DFT results

When B6N3As2P (P31m) is calculated with PET-OMat-S (machine-learned potential), the ΔE$_f$ is 0.0 eV/atom.

When ordered In$_{0.5}$Ga$_{0.5}$Te (R-3m) is calculated with MACE-MPA-0 (machine-learned potential), the ΔE$_f$ is -0.3 eV/atom.

We ran PET-OMAD-S (machine-learned potential) on Al$_3$Pt$_2$ (P-3m1) and found that its ΔE$_f$ is -1.0 eV/atom. In the lab, it shows a formation enthalpy of -475 kJ/mol (quoted from the de Boer and Pretorius compilations).

When Mo4S3Se2Te3 (Cm) is calculated with LDA (remark: doubtful: it includes the strain energy of another functional's geometry), the ΔE$_f$ is -0.7 eV/atom.

When In4Te2SeS (Cm) is calculated with r²SCAN+D3(BJ), the ΔE$_f$ is -0.5 eV/atom.

When GaO$_6$Sc$_3$ (R3) is calculated with LDA (remark: doubtful: it includes the strain energy of another functional's geometry), the ΔE$_f$ is -3.5 eV/atom.

When ordered Zr$_{0.5}$Ti$_{0.5}$Se$_2$ (Cmmm) is calculated with PBEsol, the ΔE$_f$ is -1.1 eV/atom.

We ran PBE+D3(BJ) on Cd3ZnTe3Se (R3m) (remark: doubtful: it includes the strain energy of another functional's geometry) and found that its ΔE$_f$ is -0.4 eV/atom.

When B$_2$Nb$_3$ (P4/mbm) is calculated with PBE (remark: doubtful: it includes the strain energy of another functional's geometry), the ΔE$_f$ is -0.7 eV/atom.

When O$_6$PbS$_2$Sr (Pm) is calculated with PBE, the ΔE$_f$ is -1.8 eV/atom.

We ran MACE-MPA-0+D3(BJ) (machine-learned potential) on a sheet of LiSbSe2 (P4/nmm) (1 layer) and found that its ΔE$_f$ is -0.6 eV/atom.

When Ge$_2$MoSi$_2$W (C2/m) is calculated with BLYP (remark: doubtful: it includes the strain energy of another functional's geometry), the ΔE$_f$ is 0.2 eV/atom.

When β-tridymite SiO2 (P63/mmc) is calculated with revPBE+D3(BJ), the ΔE$_f$ is -2.7 eV/atom. In experiments on SiO2 (alpha quartz, P3121), the formation enthalpy is -910.94 kJ/mol, or -3.1471 eV/atom.

We ran LDA on a two-dimensional crystal of AlInSe$_2$Te (Cm) (1 monolayer) (remark: doubtful: it includes the strain energy of another functional's geometry) and found that its ΔE$_f$ is -0.5 eV/atom.

We ran PBEsol on trirutile F$_6$Li$_2$Ti and found that its ΔE$_f$ is -3.3 eV/atom.

We ran r²SCAN+rVV10 on TaNb3As2P2 (Pmm2) (remark: doubtful: it includes the strain energy of another functional's geometry) and found that its ΔE$_f$ is -0.9 eV/atom.

We ran r²SCAN+rVV10 on C$_5$HfN$_3$Zr$_7$ (Cm) (remark: doubtful: it includes the strain energy of another functional's geometry) and found that its ΔE$_f$ is -1.5 eV/atom.

We ran PBE on InTl (R-3m) and found that its ΔE$_f$ is 0.0 eV/atom.

We ran PBEsol on Pt2SSeTe2 (P3m1) and found that its ΔE$_f$ is -0.4 eV/atom.

When Al$_3$BGaN$_8$Sc$_3$ (Pm) is calculated with LDA (remark: doubtful: it includes the strain energy of another functional's geometry), the ΔE$_f$ is -1.5 eV/atom.

We ran PBE on Hf3ScN4 (Pm-3m) and found that its ΔE$_f$ is -1.8 eV/atom.

When ordered CdS$_{0.5}$Se$_{0.5}$ (P3m1) is calculated with revTPSS (remark: doubtful: it includes the strain energy of another functional's geometry), the ΔE$_f$ is -0.6 eV/atom.

When NbO$_4$W (P-42$_1$m) is calculated with r2SCAN (remark: doubtful: it includes the strain energy of another functional's geometry), the ΔE$_f$ is -2.4 eV/atom.

We ran vdW-DF-C09 on N$_3$Nb$_2$Ti (Cmcm) (remark: doubtful: it includes the strain energy of another functional's geometry) and found that its ΔE$_f$ is -1.8 eV/atom.

We ran PBEsol on B2 CoFe and found that its ΔE$_f$ is 0.0 eV/atom.

When CdCoO$_2$ (R-3m) is calculated with PBEsol, the ΔE$_f$ is -0.7 eV/atom.

We ran PBE on IrPtCu2Al8 (P422) and found that its ΔE$_f$ is -0.4 eV/atom.

When C$_6$GePbSi$_6$Sn$_2$ (Pm) is calculated with PBE, the ΔE$_f$ is 0.4 eV/atom.

When AlGa$_2$N$_6$Sc$_3$ (Cm) is calculated with WC (remark: doubtful: it includes the strain energy of another functional's geometry), the ΔE$_f$ is -1.5 eV/atom.

We ran LDA on Mg$_3$Sc (P6$_3$/mmc) and found that its ΔE$_f$ is 0.0 eV/atom.

We ran PBEsol on C$_6$Ta$_5$V (C2/m) (remark: doubtful: it includes the strain energy of another functional's geometry) and found that its ΔE$_f$ is -0.6 eV/atom.

We ran SevenNet-l3i5 (machine-learned potential) on Au$_8$GePb$_3$ (P-4m2) and found that its ΔE$_f$ is 0.0 eV/atom.